Computed values

At the rVV10 level, C4H10Se (P21) (at 1 GPa) shows a unit-cell edge length a of 5.116 angstrom, a c-axis length of 10.43 angstrom, a crystallographic density Dx of 1.771 g/cm3, a nearest-neighbor distance averaged over all atoms of 1.151 angstrom, a minimum first-shell distance around Se of 1.490 angstrom and a longest Se–X distance (X = first-shell neighbor) of 1.490 angstrom.

In the lab, MnCo2Ge (Fm-3m) shows a = 5.743 Å (L2_1 full Heusler). According to GGA-PBEsol, MnCo2Ge (manganese cobalt germanide) (No. 225) has a unit-cell edge length a of 5.653 angstrom, a crystallographic density Dx of 9.023 g/cm3, a nearest-neighbor distance averaged over all atoms of 2.448 angstrom, a minimum first-shell distance around Co of 2.448 angstrom and a longest Co–X distance (X = first-shell neighbor) of 2.448 angstrom.

In experiments on WAlO4 (C2/m), a = 9.069, b = 5.705, c = 4.541 Å (X-ray diffraction, on the paper's own axes). In experiments on unstrained WAlO4 (C2/m), the density is 7.69 g/cm³ (single crystal). According to HSE, WAlO4 (C2/m) (+1.2% biaxial strain in the (001) plane) has a unit-cell edge length a of 9.215 angstrom, a lattice parameter b of 5.783 angstrom, a c-axis length of 4.504 angstrom, a crystallographic density Dx of 7.612 g/cm3, a nearest-neighbor distance averaged over all atoms of 1.902 angstrom and a minimum first-shell distance around Al of 1.889 angstrom.

At the r²SCAN level, intermetallic Ta5VCr2 (No. 139) ((110)-plane biaxial strain: +3%) shows a unit-cell edge length a of 4.429 angstrom, a c-axis length of 13.30 angstrom, a crystallographic density Dx of 13.51 g/cm3, a nearest-neighbor distance averaged over all atoms of 2.731 angstrom, a minimum first-shell distance around Ta of 2.695 angstrom and a longest Ta–X distance (X = first-shell neighbor) of 3.562 angstrom.

According to r²SCAN, Sr3Zn4Si2 (C2/m) (+2.25% biaxial strain in the (001) plane) has a unit-cell edge length a of 11.97 angstrom, a lattice parameter b of 4.410 angstrom, a c-axis length of 8.677 angstrom, a crystallographic density Dx of 4.284 g/cm3, a nearest-neighbor distance averaged over all atoms of 2.753 angstrom and a minimum first-shell distance around Sr of 3.262 angstrom.

According to HSE, Mg3S2Te (P-3m1) (-1% uniaxial strain along [11-20]) has a unit-cell edge length a of 3.845 angstrom, a c-axis length of 18.92 angstrom, a crystallographic density Dx of 3.652 g/cm3, a nearest-neighbor distance averaged over all atoms of 2.695 angstrom, a minimum first-shell distance around Mg of 2.642 angstrom and a longest Mg–X distance (X = first-shell neighbor) of 2.866 angstrom.

In experiments on TaSe2 (R-3m), a = 3.446, c = 19.101 Å (CdCl2 type, X-ray powder diffraction) and the density is 8.593 g/cm³ (CdCl2 type, powder, X-ray density). At the r²SCAN+D3(BJ) level, tantalum diselenide (TaSe2) (No. 166) shows a unit-cell edge length a of 3.481 angstrom, a c-axis length of 19.22 angstrom, a crystallographic density Dx of 8.369 g/cm3, a nearest-neighbor distance averaged over all atoms of 2.592 angstrom, a minimum first-shell distance around Ta of 2.592 angstrom and a longest Ta–X distance (X = first-shell neighbor) of 2.592 angstrom.

At the HSE06+D3 level, In2GaSe2S (P3m1) (at 0.5 GPa) shows a unit-cell edge length a of 3.869 angstrom, a c-axis length of 24.67 angstrom, a crystallographic density Dx of 5.080 g/cm3, a nearest-neighbor distance averaged over all atoms of 2.535 angstrom, a minimum first-shell distance around S of 2.511 angstrom and a longest S–X distance (X = first-shell neighbor) of 2.512 angstrom.

At the HSE06+D3 level, C10H8N2S2 (No. 14) (under 2 GPa pressure) shows a unit-cell edge length a of 8.068 angstrom, a lattice parameter b of 6.307 angstrom, a c-axis length of 9.086 angstrom, a crystallographic density Dx of 1.722 g/cm3, a nearest-neighbor distance averaged over all atoms of 1.234 angstrom and a minimum first-shell distance around S of 1.714 angstrom.

At the r²SCAN level, intermetallic CrMn3Ni2 (No. 38) (under 4 GPa pressure) shows a unit-cell edge length a of 4.008 angstrom, a lattice parameter b of 2.405 angstrom, a c-axis length of 12.92 angstrom, a crystallographic density Dx of 8.909 g/cm3, a nearest-neighbor distance averaged over all atoms of 2.403 angstrom and a minimum first-shell distance around Mn of 2.399 angstrom.

At the r²SCAN level, intermetallic NbCu (No. 129) shows a unit-cell edge length a of 3.272 angstrom, a c-axis length of 5.675 angstrom, a crystallographic density Dx of 8.555 g/cm3 and a nearest-neighbor distance averaged over all atoms of 2.642 angstrom.

According to HSE, Cs2ScI5 (cesium scandium iodide) (No. 123) (uniaxially strained by +1.5% along [001]) has a unit-cell edge length a of 8.438 angstrom, a c-axis length of 5.866 angstrom, a crystallographic density Dx of 3.758 g/cm3, a nearest-neighbor distance averaged over all atoms of 3.203 angstrom, a minimum first-shell distance around I of 2.865 angstrom and a longest I–X distance (X = first-shell neighbor) of 2.933 angstrom.

Experimentally, Cu3AsS4 (I-42m) at ambient pressure has a = 5.289 Å. Experimentally, Cu3AsS4 (luzonite, I-42m) at ambient pressure has a density of 4.4 g/cm³. At the r²SCAN level, luzonite (Cu3AsS4) (under 4.5 GPa pressure) shows a unit-cell edge length a of 5.174 angstrom, a c-axis length of 10.30 angstrom, a crystallographic density Dx of 4.741 g/cm3, a nearest-neighbor distance averaged over all atoms of 2.232 angstrom, a minimum first-shell distance around S of 2.226 angstrom and a longest S–X distance (X = first-shell neighbor) of 2.258 angstrom.

According to rVV10, CrIrTe (Cmcm) (at 4 GPa) has a unit-cell edge length a of 3.781 angstrom, a lattice parameter b of 15.98 angstrom, a c-axis length of 3.878 angstrom, a crystallographic density Dx of 10.54 g/cm3 and a nearest-neighbor distance averaged over all atoms of 2.522 angstrom.

According to HSE, AgTlMnTe2 (silver thallium manganese telluride) (No. 22) (under 2 GPa pressure) has a unit-cell edge length a of 6.141 angstrom, a lattice parameter b of 6.139 angstrom, a c-axis length of 14.81 angstrom, a crystallographic density Dx of 7.404 g/cm3, a nearest-neighbor distance averaged over all atoms of 2.968 angstrom and a minimum first-shell distance around Te of 2.804 angstrom.

According to r²SCAN+D3(BJ), C16H20S2 (No. 2) (under 2 GPa pressure) has a unit-cell edge length a of 6.470 angstrom, a lattice parameter b of 7.019 angstrom, a c-axis length of 7.448 angstrom, a crystallographic density Dx of 1.492 g/cm3, a nearest-neighbor distance averaged over all atoms of 1.153 angstrom and a minimum first-shell distance around H of 1.080 angstrom.

According to r²SCAN+rVV10, Mg2Ge2Se3Te3 (Cm) has a unit-cell edge length a of 17.15 angstrom, a lattice parameter b of 4.071 angstrom, a c-axis length of 7.696 angstrom, a crystallographic density Dx of 5.042 g/cm3, a nearest-neighbor distance averaged over all atoms of 2.637 angstrom and an angle between the a and c axes of the conventional cell of 94.26 deg.

According to GGA-PBEsol, In2Al3P5 (indium aluminum phosphide) (No. 160) ((0001)-plane biaxial strain: +2%) has a unit-cell edge length a of 4.061 angstrom, a c-axis length of 48.31 angstrom, a crystallographic density Dx of 3.361 g/cm3, a nearest-neighbor distance averaged over all atoms of 2.420 angstrom, a minimum first-shell distance around P of 2.356 angstrom and a longest P–X distance (X = first-shell neighbor) of 2.553 angstrom.

According to HSE, SnPb7S6Se2 (No. 12) has a unit-cell edge length a of 14.07 angstrom, a lattice parameter b of 4.239 angstrom, a c-axis length of 14.70 angstrom, a crystallographic density Dx of 7.382 g/cm3, a nearest-neighbor distance averaged over all atoms of 2.966 angstrom and an angle between the a and c axes of the conventional cell of 100.1 deg.

At the GGA-PBEsol level, BaMnAs (barium manganese arsenide) (No. 129) (under 4.5 GPa pressure) shows a unit-cell edge length a of 3.890 angstrom, a crystallographic density Dx of 7.025 g/cm3, a nearest-neighbor distance averaged over all atoms of 2.629 angstrom and an average of the 8 shortest interatomic distances from the Ba site of 3.259 angstrom.

When Mg3BN3 (P63/mmc) is measured, a = 3.545, c = 16.035 Å (diffraction) and the density is 2.39 g/cm³ (hexagonal, Mg3BN3(I), low-pressure phase). At the GGA-PBEsol level, magnesium boron nitride (Mg3BN3) (No. 194) shows a unit-cell edge length a of 3.533 angstrom, a c-axis length of 16.04 angstrom, a crystallographic density Dx of 2.408 g/cm3 and a nearest-neighbor distance averaged over all atoms of 1.743 angstrom.

At the r²SCAN level, AlGa2N2P (No. 156) (under 20 GPa pressure) shows a unit-cell edge length a of 3.220 angstrom, a c-axis length of 8.219 angstrom, a crystallographic density Dx of 5.072 g/cm3, a nearest-neighbor distance averaged over all atoms of 1.953 angstrom, a minimum first-shell distance around Ga of 1.896 angstrom and a longest Ga–X distance (X = first-shell neighbor) of 1.940 angstrom.

At the r²SCAN level, YbIn2O4 (C2/m) shows a unit-cell edge length a of 6.243 angstrom, a lattice parameter b of 3.606 angstrom, a c-axis length of 9.226 angstrom, a crystallographic density Dx of 7.659 g/cm3, a nearest-neighbor distance averaged over all atoms of 2.085 angstrom and an angle between the a and c axes of the conventional cell of 103.0 deg.

As measured, BaBiO3 (orthorhombic) has a density of 7.88 g/cm³. At the r²SCAN level, barium bismuthate (BaBiO3) (No. 221) shows a unit-cell edge length a of 4.370 angstrom, a crystallographic density Dx of 7.847 g/cm3 and a nearest-neighbor distance averaged over all atoms of 2.366 angstrom.